First-principles data

DFT (r2SCAN) gives Ba4Ir4CdTl (space group Pmmm) a cell volume per atom of 26.9 A^3/atom.
DFT-PBE gives TaW2 (space group Fd-3m) a cell volume per atom of 17.5 A^3/atom.
DFT-PBE gives AgAl2I7 (space group Fdd2) (no spin) a cell volume per atom of 74.6 A^3/atom.
DFT (r2SCAN) predicts that YNiPdIn (space group F-43m) has a cell volume per atom of 18.1 A^3/atom.
DFT (r2SCAN) predicts that ThP (space group Fm-3m) has a cell volume per atom of 25.3 A^3/atom. Experiment gives ThP (Fm-3m) a volume of 24.69 Å³/atom (diffraction).
r²SCAN+U predicts that Fe15Si8O32 (space group C2/m) has a cell volume per atom of 10.1 A^3/atom.
DFT-PBE gives K2BaOsO6 (space group Pc) a cell volume per atom of 16.9 A^3/atom.
r²SCAN+rVV10 gives CsEuBr3 (space group Pnma) a cell volume per atom of 39.1 A^3/atom. In experiments on it, the volume is 40.32 Å³/atom (299 K, diffraction).
DFT-PBE predicts that LiSc6Mg (space group P-6m2) has a cell volume per atom of 23.8 A^3/atom.
r²SCAN+D4 predicts that AgPS3 (space group C2/m) has a cell volume per atom of 23.4 A^3/atom. Experimentally, AgPS3 (C2/m) has a volume of 21.13 Å³/atom (diffraction).
r²SCAN+rVV10 gives Cs3Zr2I9 (space group P6_3/mmc) a cell volume per atom of 42.5 A^3/atom. Experimentally, it has a volume of 42.10 Å³/atom (diffraction).
DFT (r2SCAN) predicts that K3Fe4Au3O6 (space group C2) has a cell volume per atom of 17.2 A^3/atom.
DFT (r2SCAN) gives YScGe (space group P-62m) a cell volume per atom of 23.1 A^3/atom.
r²SCAN+U gives La2NiMnO6 (space group I4/m) a cell volume per atom of 11.6 A^3/atom.
DFT-PBE gives Cs2Mg3Se4 (space group Ibam) (no spin) a cell volume per atom of 32.5 A^3/atom.
DFT (r2SCAN) predicts that AuTlSb (space group Pnma) has a cell volume per atom of 26.7 A^3/atom.